DFT results

r2SCAN predicts that SbO$_2$F in Cc (remark: signs depend on the cell's orientation) has a frequency-doubling coefficient d$_{33}$ of 6.45 pm/V, a frequency-doubling coefficient d$_{13}$ of 5.69 pm/V, a frequency-doubling coefficient d$_{11}$ of 5.68 pm/V, a frequency-doubling coefficient d$_{32}$ of 2.21 pm/V, a frequency-doubling coefficient d$_{12}$ of 1.66 pm/V and a frequency-doubling coefficient d$_{31}$ of 0.44 pm/V. r2SCAN gives SnZnSr$_2$O$_5$ in Cmc2$_1$ a high-frequency relative permittivity of 3.87, a lattice contribution to the permittivity ε$_{latt}$ of 10.6, a refraction index of 1.97, a double refraction of 0.104, a sub-bandgap reflectance of 0.106 and a high-frequency polarizability α$_∞$ of 14.4 Å³ per formula unit. r²SCAN+U gives PtNiY$_2$O$_6$ in P2$_1$/c (remark: without LO-TO splitting) a maximum zone-center phonon frequency (no LO-TO splitting) of 635 cm-1. r²SCAN+U predicts that SrMnO(BO3) in Pnma has an average frequency weighted by the Sr partial VDOS of 143 cm-1, an average frequency weighted by the Mn partial VDOS of 280 cm-1, an average frequency weighted by the B partial VDOS of 876 cm-1 and an average frequency weighted by the O partial VDOS of 475 cm-1. r²SCAN+rVV10 gives C$_2$H$_{13}$B$_{11}$KNO in C2/m (absolute temperature 300 K) a phonon frequency below which 50% of the heat is carried of 39 cm-1 and a phonon frequency below which 90% of the heat is carried of 94 cm-1. r²SCAN with spin–orbit coupling gives holes in SrCd2P2 in P-3m1 a highest power factor normalised by the relaxation time at room temperature of 9.9 ×10¹⁰ W/(m K² s), a highest power factor normalised by the relaxation time at 600 K of 29 ×10¹⁰ W/(m K² s) and a highest power factor normalised by the relaxation time at 900 K of 51 ×10¹⁰ W/(m K² s). r²SCAN with spin–orbit coupling gives holes in cobalt phosphoselenide (CoPSe) in Pbca (remark: The undoped crystal's own electrons and holes change the coefficient by 10 μV/K or more up to 10¹⁹ per cm³ at 900 K, and the second set's often at heavier doping and lower temperature too. Those values hang on the gap, and on giving electrons and holes the same relaxation time. r2SCAN usually makes a gap too narrow. HSE06 gives these bands a gap of 1.45 eV) a Seebeck coefficient at 900 K and a carrier concentration of 1e+18 cm⁻³ of 206 uV/K, a Seebeck coefficient at 900 K and a carrier concentration of 1e+19 cm⁻³ of 483 uV/K, a Seebeck coefficient at 900 K and a carrier concentration of 1e+20 cm⁻³ of 316 uV/K and a Seebeck coefficient at 900 K and a carrier concentration of 1e+21 cm⁻³ of 142 uV/K. HSE06 with spin–orbit coupling gives BaTaO2N in P4/mmm a S (undoped, τ ∝ 1/DOS, 900 K) of -500 uV/K. r2SCAN gives K2C2O4·H2O in C2/c a mean on-site force constant Φ$_{ii}$ of K of 42 N/m, a mean on-site force constant Φ$_{ii}$ of H of 253 N/m, a mean on-site force constant Φ$_{ii}$ of C of 853 N/m and a mean on-site force constant Φ$_{ii}$ of O of 428 N/m. r2SCAN predicts that TiCr$_3$Cu$_2$S$_8$ in R$\bar{3}$m (absolute temperature 600 K) (remark: metallic, and in good metals electrons carry most of the heat; the lattice part leaves out scattering by electrons, so may be too high) has an a-axis κ$_{ph}$ within one 100 nm crystallite of 2.6 W/(m·K), a phonon thermal conductivity in the b direction inside one 100 nm grain of 2.6 W/(m·K) and a κ$_L$ ∥ c (within one 100 nm grain) of 2.3 W/(m·K). r²SCAN+rVV10 gives RbSnSe2S in #2 an ω$_{max}$ of 349 cm-1, a ⟨ω$_{ph}$⟩ of 136 cm-1, a first-moment Debye temperature of 261 K, a widest phononic band gap of 48 cm-1, a zero-point vibrational energy of 25.3 meV atom⁻¹ and a gravimetric heat capacity at constant volume (298 K) of 0.301 J/(g K). r²SCAN+U predicts that barium monoferrite (BaFe$_2$O$_4$) in Cmc2$_1$ (absolute temperature 600 K) has a phonon frequency below which 50% of the heat is carried of 41 cm-1 and a phonon frequency below which 90% of the heat is carried of 162 cm-1. r²SCAN+U predicts that CrInTeO$_6$ in P$\bar{3}$1c (absolute temperature 600 K) has a median MFP of heat-carrying phonons of 35 nm, a median v$_g$ (heat carriers) of 3.4 km s⁻¹ and a thermal-conductivity-weighted median phonon lifetime of 9.9 ps. r²SCAN+U gives FeNi$_3$Se$_4$ in P$\bar{4}$3m (remark: without LO-TO splitting) a maximum zone-center phonon frequency (no LO-TO splitting) of 284 cm-1. r2SCAN gives IrLa$_6$O$_{12}$ in R$\bar{3}$ a frequency-pressure slope of the highest phonon mode of 5.1 cm-1/GPa, a −∂ln ν/∂ln V for the topmost phonon mode of 0.99, a minimum mode Grüneisen parameter γ$_{min}$ (ω ≥ 50 cm-1) of 0.56 and a bulk modulus (K) of 130 GPa. r2SCAN gives Ir$_3$S$_8$ in R$\bar{3}$ a vibrational free energy at 50 K of 51 meV atom⁻¹, a vibrational free energy at 100 K of 49 meV atom⁻¹, a vibrational free energy at 200 K of 39 meV atom⁻¹, a vibrational free energy at 298 K of 19 meV atom⁻¹, a vibrational free energy at 600 K of -79 meV atom⁻¹ and a vibrational free energy at 1000 K of -268 meV atom⁻¹. r²SCAN+rVV10 gives CaAgSb in P63mc (at 300 K) an a-axis phonon thermal conductivity κ$_{ph}$ of 1.4 W/(m·K), a κ$_L$ along b of 1.4 W/(m·K) and a κ$_{lat}$ (c axis) of 1.5 W/(m·K). In experiments on CaAgSb (Pnma), the thermal conductivity is 0.59 W/(m K) (polycrystal, 98% dense, 300 K, less the electrons' part, laser flash with Dulong-Petit heat capacity). r2SCAN gives SrIrO4 in C2/c (remark: has imaginary modes) a minimum phonon frequency (negative if imaginary) of -26 cm-1 and an ω$_{max}$ of 785 cm-1. r2SCAN gives GaCdDy in P$\bar{6}$2m a superconducting critical temperature T$_c$ at μ* = 0.10 without 4f magnetic moments of 0.00 K and a superconducting critical temperature T$_c$ at μ* = 0.16 without 4f magnetic moments of 0.00 K. HSE06 gives α-zirconium tungstate a high-frequency relative permittivity of 3.18, a refraction index of 1.78, a double refraction of 0.000, a sub-bandgap reflectance of 0.079 and a high-frequency polarizability α$_∞$ of 19.6 Å³ per formula unit. r²SCAN with spin–orbit coupling predicts that Cd$_2$OSe in I$\bar{4}$2d (remark: The undoped crystal's own electrons and holes change the coefficient by 10 μV/K or more up to 10¹⁸ per cm³ at 300 K, up to 10¹⁹ at 600 K and up to 10²⁰ at 900 K, and the second set's often at heavier doping and lower temperature too. Those values, of which some even have their sign reversed, hang on the gap, and on giving electrons and holes the same relaxation time. r2SCAN usually makes a gap too narrow. HSE06 gives these bands a gap of 0.81 eV) has a Seebeck coefficient at zero doping and T = 300 K of -362 uV/K, a Seebeck coefficient at zero doping and T = 600 K of -194 uV/K and a Seebeck coefficient at zero doping and T = 900 K of -148 uV/K. r²SCAN+rVV10 predicts that KPbPS4 in Pnma (remark: has imaginary modes; without LO-TO splitting) has a maximum zone-center phonon frequency (no LO-TO splitting) of 573 cm-1. HSE06 gives PdCuRbF$_5$ in Pnma a high-frequency relative permittivity of 2.51, a refraction index of 1.59, a double refraction of 0.084, a sub-bandgap reflectance of 0.051 and a high-frequency polarizability α$_∞$ of 9.67 Å³ per formula unit. r2SCAN gives CaPF$_7$ in P$\bar{1}$ a Ca rms displacement from equilibrium along a, ⟨u_a²⟩^(1/2), at 298 K of 0.105 angstrom, a b-axis RMS displacement of Ca at 298 K of 0.123 angstrom, a root-mean-square displacement of calcium along the c axis at 298 K of 0.118 angstrom, a P rms displacement from equilibrium along a, ⟨u_a²⟩^(1/2), at 298 K of 0.101 angstrom, a b-axis RMS displacement of P at 298 K of 0.113 angstrom and a root-mean-square displacement of phosphorus along the c axis at 298 K of 0.107 angstrom. r2SCAN gives Al$_2$Ca$_4$Si$_2$O$_{11}$ in C2 (absolute temperature 600 K) an upper cut-off frequency enclosing 50% of the integrated spectral thermal conductivity κ(ω) for 100 nm grains of 110 cm-1 and an upper cut-off frequency enclosing 90% of the integrated spectral thermal conductivity κ(ω) for 100 nm grains of 521 cm-1. r2SCAN gives SmGaSb2 in C2221 a relative increase in electrical resistivity with temperature at room temperature of 0.35 % per K, a 77 K resistivity of 8.0 μΩ cm, a 8 nm wire resistivity at room temperature along the best of three axes of 61 μΩ cm, an electronic mean free path λ at room temperature weighted by contribution to the current of 10 nm, a Drude scattering time τ at room temperature of 11 fs and an electron thermal conductivity k$_e$ at room temperature (WF law) of 18 W/(m·K). r2SCAN gives GaCuBa$_2$S$_4$ in P2$_1$/m an ω$_{max}$ of 383 cm-1, a highest Γ-point LO phonon wavenumber of 383 cm-1, a ⟨ω$_{ph}$⟩ of 163 cm-1, a first-moment Debye temperature of 313 K, a widest phononic band gap of 22 cm-1 and a zero-point vibrational energy of 30.3 meV atom⁻¹. HSE06 with spin–orbit coupling gives holes in PdAs$_2$F$_{12}$ in P$\bar{1}$ (remark: The holes are so heavy that they may hop rather than move in bands, which the calculation assumes) a Seebeck coefficient at 600 K and a carrier concentration of 1e+18 cm⁻³ of 800 uV/K, a Seebeck coefficient at 600 K and a carrier concentration of 1e+19 cm⁻³ of 602 uV/K, a Seebeck coefficient at 600 K and a carrier concentration of 1e+20 cm⁻³ of 403 uV/K and a Seebeck coefficient at 600 K and a carrier concentration of 1e+21 cm⁻³ of 197 uV/K. r²SCAN+rVV10 predicts that CuHg2GaSe4 in I-42m has an average frequency weighted by the Cu partial VDOS of 117 cm-1, an average frequency weighted by the Hg partial VDOS of 60 cm-1, an average frequency weighted by the Ga partial VDOS of 168 cm-1 and an average frequency weighted by the Se partial VDOS of 154 cm-1. r²SCAN+rVV10 predicts that SnCa$_4$Te$_5$ in I4/mmm has an average frequency weighted by the Ca partial VDOS of 158 cm-1, an average frequency weighted by the Sn partial VDOS of 72 cm-1 and an average frequency weighted by the Te partial VDOS of 90 cm-1. r2SCAN gives layered perovskite Ti$_2$Ca$_3$O$_7$ (absolute temperature 300 K) a cubic force at classical thermal amplitudes (% of harmonic) of 14, a 4ph percentage of the scattering rate of heat-carrying modes of 8 and a percentage contribution of tunneling to thermal conductivity of 32. r2SCAN gives Lu2Cu2In in P4/mbm a root mean square electron velocity on the Fermi surface of 0.47 ×10⁶ m/s, an Allen–Dynes logarithmically averaged phonon energy of 11 meV, a coupling-weighted RMS phonon energy of 13 meV, a λ⟨(ħω)²⟩ of 71 meV², a λ-weighted median phonon energy of 11 meV and a ħω_max of 24 meV.